optPBE-vdW predicts that Cd5Mg3Se6Te2 (R3m) has a calculated band gap E_g of 0.24 eV.

GW (G0W0 from PBEsol) gives InGa3Al2N6 (C222) ((001)-plane biaxial strain: -2%) a calculated band gap E_g of 3.02 eV.

HSEsol predicts that Ni12AlSb3 (P4/mmm) (on the lattice of Ni12AlAs3) has a calculated band gap E_g of 0.00 eV.

hybrid DFT (HSE06) predicts that Ba3SiO (Pm-3m) (on the lattice of Sr3SiO) has a calculated band gap E_g of 0.00 eV. In experiments on unstrained Ba3SiO (orthorhombic inverse perovskite, Pnma), the band gap is 0.62 eV (ceramic, 300 K, diffuse reflectance).

hybrid DFT (HSE06) predicts that MnFePtPd (Imm2) (remark: doubtful: it relaxed to a cell whose proportions differ from the given one's by over 8%) has a calculated band gap E_g of 0.00 eV.

HSE12s predicts that MnCoPd2Ni8 (P-1) has a calculated band gap E_g of 0.00 eV.

N12-SX gives ilmenite-type zinc metagermanate (R-3) a calculated band gap E_g of 4.64 eV.

rev-vdW-DF2 gives Bi2Se2Te (R3m) (+1% biaxial strain in the (0001) plane) a calculated band gap E_g of 0.22 eV. When unstrained Bi2Se2Te (alloy, R-3m) is measured, the band gap is 0.25 eV (ARPES at 10-80 K).

hybrid DFT (HSE06) predicts that PtCu5In4 (P3m1) (lattice fixed to that of PtCu5Al4) has a calculated band gap E_g of 0.00 eV.

hybrid DFT (HSE06) gives CoAl7 (Fm-3m) a calculated band gap E_g of 0.00 eV.

TASK gives PbTi2SnO6 (Fm-3m) (at 8 GPa) a calculated band gap E_g of 1.75 eV.

PBEsol+D3(BJ) gives AgAl3Bi2Se2 (P-4m2) a calculated band gap E_g of 0.00 eV.

GW (G0W0 from HSE06) gives MgCu2SiSSe3 (Cm) (Cm atomic arrangement with 67% mixed pairs) a calculated band gap E_g of 2.31 eV.

r²SCAN+SOC predicts that rhombohedral lanthanum oxyfluoride has a calculated band gap E_g of 4.63 eV.

hybrid DFT (HSE06) predicts that Cd4Be3S6Se (R3m) has a calculated band gap E_g of 1.84 eV.

DFT (r2SCAN) gives Nb7Ni (R-3m) (-1% uniaxial strain along [11-20]) a calculated band gap E_g of 0.00 eV.